First-principles data

Task: estimate the HSE06+BSE result for bromellite (BeO) (applied [0001]–[1-100] shear of +5.4%).
Answer: refractive index at 589 nm including excitonic effects 1.810
In the lab, unstrained BeO (hexagonal, P63mc) shows a refractive index of 1.719 (293 K).

Q: What does HSE give for Ge$_4$SSe$_3$ (R-3m, No. 166)?
A: The enthalpy of formation is -0.14 eV/atom.

Q: What does Tersoff (force field) give for SiGe (Imm2, No. 44) (remark: without LO-TO splitting)?
A: The highest optical phonon frequency at Γ is 513 cm⁻¹.
Experiment gives Si0.5Ge0.5 (diamond-type random alloy, Fd-3m) a highest zone-centre phonon of 490 cm⁻¹ (film, 300 K, Raman scattering).

Q: What does LDA give for VCo (Pm-3m, No. 221)?
A: The net magnetization is 0.80 Bohr magnetons per atom.

Q: What does r²SCAN give for Cd$_5$SSe$_3$Te (R3m, No. 160) (+2.4% [11-20] uniaxial strain)?
A: The mean lateral strain ε$_{lat}$ is -0.862 %.

Task: estimate the r²SCAN result for InAl$_4$N$_5$ (R-3m, No. 166) (biaxially strained by +0.8% in the (0001) plane).
Answer: out-of-plane strain ε$_⊥$ for the (0001) orientation -0.189 %

Q: What does r²SCAN give for LaTiTaO$_6$ (P-31c, No. 163) (+1% biaxial strain parallel to (0001), zero out-of-plane strain)?
A: The lowest zone-centre optic mode frequency (negative when imaginary) is -32.85 cm⁻¹, the mean high-frequency relative permittivity is 4.543, the direction-averaged n(0) is 2.131 and the linear birefringence (e-ray index minus o-ray index) is -0.224.

Q: What does r²SCAN give for Al$_2$PTaO$_8$ (Cmmm, No. 65) (remark: doubtful: two programs disagree under PBEsol; without LO-TO splitting)?
A: The highest optical phonon frequency at Γ is 941 cm⁻¹.

Q: What does MN12-SX give for 4H-Ag (P6$_3$/mmc, No. 194)?
A: The near-Fermi-level density of states (DOS, window half-width ≈ 0.2 eV) is 0.244 states/eV per atom and the mean Fermi speed is 15.47 10⁵ m/s.

Task: estimate the r²SCAN result for Zr$_4$W (I4/m, No. 87) (remark: without LO-TO splitting).
Answer: highest optical phonon frequency at Γ 195 cm⁻¹

Task: estimate the GGA-PBEsol result for CaAl2O4 (P21/m) (+0.8% biaxial strain in the (001) plane).
Answer: E$_{strain}$ 1.582 meV/atom and mean biaxial stress (tension positive) 3.033 GPa

Task: estimate the GGA-PBEsol result for W$_2$PtIr (Amm2, No. 38).
Answer: Debye temperature derived from elastic moduli 369.6 K

Task: estimate the HSE result for BaMgSi (P4/nmm, No. 129).
Answer: near-Fermi-level density of states (DOS, window half-width ≈ 0.2 eV) 0.077 states/eV per atom

Q: What does MACE-MPA-0 (machine-learned potential) give for TiNbMoAl (P4mm, No. 99)?
A: The C44 is 63.91 GPa, the Poisson's ratio (Voigt–Reuss–Hill average) is 0.305, the polycrystalline longitudinal elastic wave velocity v$_l$ is 6.104 km s⁻¹, the polycrystalline transverse sound velocity is 3.233 km s⁻¹ and the Debye temperature derived from elastic moduli is 421.4 K.

Task: estimate the r²SCAN result for ScYN$_2$ (P2/m, No. 10).
Answer: hole eff. mass (directional harmonic avg.) 0.389 m0, Hill shear modulus 139.7 GPa, Hill-averaged Young's modulus 334.8 GPa, Poisson's ratio (Voigt–Reuss–Hill average) 0.198 and polycrystalline longitudinal elastic wave velocity v$_l$ 8.504 km s⁻¹

Task: estimate the GGA-PBEsol result for 2H-SiC (P63mc) (-1.5% uniaxial strain along [0001]) (remark: without LO-TO splitting).
Answer: highest optical phonon frequency at Γ 851 cm⁻¹
Experimentally, unstrained SiC (3-layer polytype, F-43m) has a highest zone-centre phonon of 795 cm⁻¹ (Raman).

Q: What does LDA give for cubic CaSiO$_3$ perovskite (Pm-3m, No. 221) (-1% [001] uniaxial strain)?
A: The cell volume per atom is 8.8 Å3/atom.
Experiment gives unstrained CaSiO3 (P-1) a volume of 12.18 Å³/atom (diffraction).

Q: What does r²SCAN give for TaMoPt$_2$Al$_4$ (Pmmm, No. 47)?
A: The enthalpy of formation is -0.52 eV/atom.

Task: estimate the HSE result for YCo2P2 (I4/mmm) (-2.4% biaxial strain in the (100) plane, other dimensions held).
Answer: lowest zone-centre optic mode frequency (negative when imaginary) 188.8 cm⁻¹

Q: What does r²SCAN give for ZrNbAl$_6$ (Cmmm, No. 65)?
A: The near-Fermi-level density of states (DOS, window half-width ≈ 0.2 eV) is 0.252 states/eV per atom.

Q: What does HSE give for TaNb2CN2 (Amm2)?
A: The near-Fermi-level density of states (DOS, window half-width ≈ 0.2 eV) is 0.380 states/eV per atom.

Q: What does PET-OMat-S (machine-learned potential) give for CuNiP (P4/nmm, No. 129)?
A: The Hill shear modulus is 14.15 GPa, the Hill-averaged Young's modulus is 41.15 GPa, the C11 is 192.8 GPa, the C12 is 110.6 GPa, the C13 is 124.5 GPa and the C33 is 272.5 GPa.

Task: estimate the HSE result for tetragonal rutile SnO$_2$ (applied [001]–[110] shear of +1.2%).
Answer: computed direct gap E$_g$,dir 2.925 eV, E$_{strain}$ 0.548 meV/atom and tangential stress 1.217 GPa
Measurements on unstrained SnO2 (tetragonal, P42/mnm) find a band gap of 3.6 eV.

Task: estimate the r²SCAN result for AgSn$_2$Sb$_3$ (Cc, No. 9) (remark: doubtful: it includes the strain energy of another functional's geometry).
Answer: enthalpy of formation 0.03 eV/atom